Calculated properties

Lu2Si2O7 (C2/m), Ni substituting for Si, 1 in 6
functional: HISS
remark: doubtful: the cell isn't fully relaxed
computed largest energy gap near the Fermi level: 3.115 eV
computed energy gap between occupied and unoccupied states: 3.115 eV
total spin moment ms of the cell: 4 μB
maximum site-projected spin moment: 2.129 μB
measured: undoped Lu2Si2O7 (C2/m): optical gap 7.15 eV (10 K, exciton peak in synchrotron VUV luminescence excitation)

kyanite (Al2SiO5) (P-1), In substituting for Al (site 2 of 4), 1 in 8
functional: hybrid DFT (HSE06)
computed largest energy gap near the Fermi level: 6.860 eV
computed energy gap between occupied and unoccupied states: 6.860 eV
measured: undoped Al2SiO5 (kyanite, P-1): band gap 9.4 eV (300 K, normal-incidence specular reflectance)

scheelite-type calcium molybdate, substitutional Pt impurity at the Mo site, 1 in 4
functional: hybrid DFT (HSE06)
remark: doubtful
computed largest energy gap near the Fermi level: 1.699 eV
measured: undoped CaMoO4 (I41/a): band gap 3.87 eV (powder, optical band gap)

CaHBr2 (P-1), substitutional Te impurity at the Br site (site 2 of 2), 1 in 16
functional: hybrid DFT (HSE06)
computed largest energy gap near the Fermi level: 3.342 eV
computed energy gap between occupied and unoccupied states: 1.511 eV
total spin moment ms of the cell: 1 μB
maximum site-projected spin moment: 0.643 μB

Cd4Hg3Te7 (Cm), S substituting for Te (site 1 of 7), 1 in 21
functional: DFT (r2SCAN)
computed largest energy gap near the Fermi level: 0.205 eV
computed energy gap between occupied and unoccupied states: 0.205 eV

GeSi5 (Pmm2), substitutional B impurity at the Si site (site 1 of 7), 1 in 40
functional: MGGAC
computed largest energy gap near the Fermi level: 1.062 eV
computed energy gap between occupied and unoccupied states: 0.000 eV

Al7As2Sb5 (P1)
functional: hybrid DFT (HSE06)
computed largest energy gap near the Fermi level: 1.023 eV
computed energy gap between occupied and unoccupied states: 1.023 eV

Nb2Ir2GaBi (Fdd2), substitutional Ni impurity at the Ir site, 1 in 8
functional: DFT-PBEsol
computed largest energy gap near the Fermi level: 0.485 eV
computed energy gap between occupied and unoccupied states: 0.000 eV

Sn3Si5Ge8 (I-4), substitutional B impurity at the Si site (site 2 of 3), 1 in 10
functional: DFT (r2SCAN)
computed largest energy gap near the Fermi level: 0.537 eV
computed energy gap between occupied and unoccupied states: 0.000 eV

AgGaPtO4 (Imma)
functional: MN12-SX
computed largest energy gap near the Fermi level: 2.242 eV
computed energy gap between occupied and unoccupied states: 2.242 eV

RbAg3CdC6N6 (P312), neutral Cd-on-Ag antisite defect, 34-atom cell
functional: PBEsol+D3(BJ)
computed largest energy gap near the Fermi level: 1.772 eV
computed energy gap between occupied and unoccupied states: 0.000 eV

Cs2SeS2 (Cmc21), neutral missing Se atom, 40-atom cell
functional: mBEEF
computed largest energy gap near the Fermi level: 1.397 eV
computed energy gap between occupied and unoccupied states: 1.397 eV